{"compound": "Rb2K2SeS", "space_group": "No. 31", "method": "GGA-PBEsol", "cell volume per atom [A^3/atom]": 33}
{"compound": "ZnPbP2", "space_group": "No. 122", "system": "+1% equibiaxial strain in (001)", "method": "GGA-PBEsol", "cell volume per atom [A^3/atom]": 24}
{"compound": "orthorhombic CaF2", "method": "r²SCAN", "cell volume per atom [A^3/atom]": 12, "experiment": "CaF2 (Fm-3m): volume 13.59 Å³/atom (diffraction)"}
{"compound": "NiCu4", "space_group": "No. 87", "method": "r²SCAN", "cell volume per atom [A^3/atom]": 11}
{"compound": "V6CuAu", "space_group": "Pm-3", "method": "MACE-MPA-0 (machine-learned potential)", "cell volume per atom [A^3/atom]": 14}
{"compound": "InSbSeTe2", "space_group": "No. 12", "method": "r2SCAN+D3(BJ)", "cell volume per atom [A^3/atom]": 30}
{"compound": "LiClF", "space_group": "No. 139", "method": "HSE", "cell volume per atom [A^3/atom]": 15}
{"compound": "Ba2PbSrO4", "space_group": "Cmmm", "method": "GGA-PBEsol", "cell volume per atom [A^3/atom]": 19}
{"compound": "Cs3Li2I5", "space_group": "Imm2", "method": "PBEsol+D3(BJ)", "remark": "doubtful: it relaxed to a cell whose proportions differ from the given one's by over 8%", "cell volume per atom [A^3/atom]": 37}
{"compound": "Ta2NbAsN2", "space_group": "No. 38", "method": "GGA-PBEsol", "cell volume per atom [A^3/atom]": 13}
{"compound": "SnPb5Te6", "space_group": "No. 162", "method": "GGA-PBEsol", "cell volume per atom [A^3/atom]": 34}
{"compound": "Ti3Zn2Sn", "space_group": "No. 123", "method": "r²SCAN", "cell volume per atom [A^3/atom]": 17}
{"compound": "Ga3AlP2Bi2", "space_group": "No. 160", "method": "HSE", "cell volume per atom [A^3/atom]": 26}
{"compound": "ThSe2Cl2", "space_group": "No. 12", "system": "+3% equibiaxial strain in (001)", "method": "MACE-MPA-0+D3(BJ) (machine-learned potential)", "cell volume per atom [A^3/atom]": 30}
{"compound": "antifluorite Na2Se", "space_group": "Fm-3m", "method": "GGA-PBEsol", "cell volume per atom [A^3/atom]": 26, "experiment": "volume 26.31 Å³/atom (diffraction)"}
{"compound": "Cs2AlH5", "space_group": "No. 123", "method": "r2SCANh", "cell volume per atom [A^3/atom]": 20}
{"compound": "PdAg3", "space_group": "No. 221", "method": "r²SCAN", "cell volume per atom [A^3/atom]": 17}
{"compound": "CaPtGeSi2", "space_group": "No. 42", "method": "MACE-MPA-0 (machine-learned potential)", "cell volume per atom [A^3/atom]": 19}
{"compound": "Ba2Mg2SeS3", "space_group": "No. 25", "method": "PET-MAD-S 1.6 (machine-learned potential)", "cell volume per atom [A^3/atom]": 26}
{"compound": "Ga2SeS", "space_group": "No. 160", "method": "PET-MAD-S 1.6+D3(BJ) (machine-learned potential)", "cell volume per atom [A^3/atom]": 23}
{"compound": "CaWO4", "space_group": "I41/a", "method": "GGA-PBEsol", "cell volume per atom [A^3/atom]": 13, "experiment": "volume 13.03 Å³/atom (diffraction)"}
{"compound": "ZrO2", "space_group": "No. 12", "method": "r²SCAN", "cell volume per atom [A^3/atom]": 15, "experiment": "ZrO2 (P21/c): volume 11.74 Å³/atom (diffraction)"}
{"compound": "CsZnAgSe2", "space_group": "No. 67", "method": "r²SCAN", "cell volume per atom [A^3/atom]": 29}
{"compound": "LiSc2TaO6", "space_group": "No. 146", "system": "+2.25% equibiaxial strain in (0001)", "method": "MACE-MPA-0 (machine-learned potential)", "cell volume per atom [A^3/atom]": 12}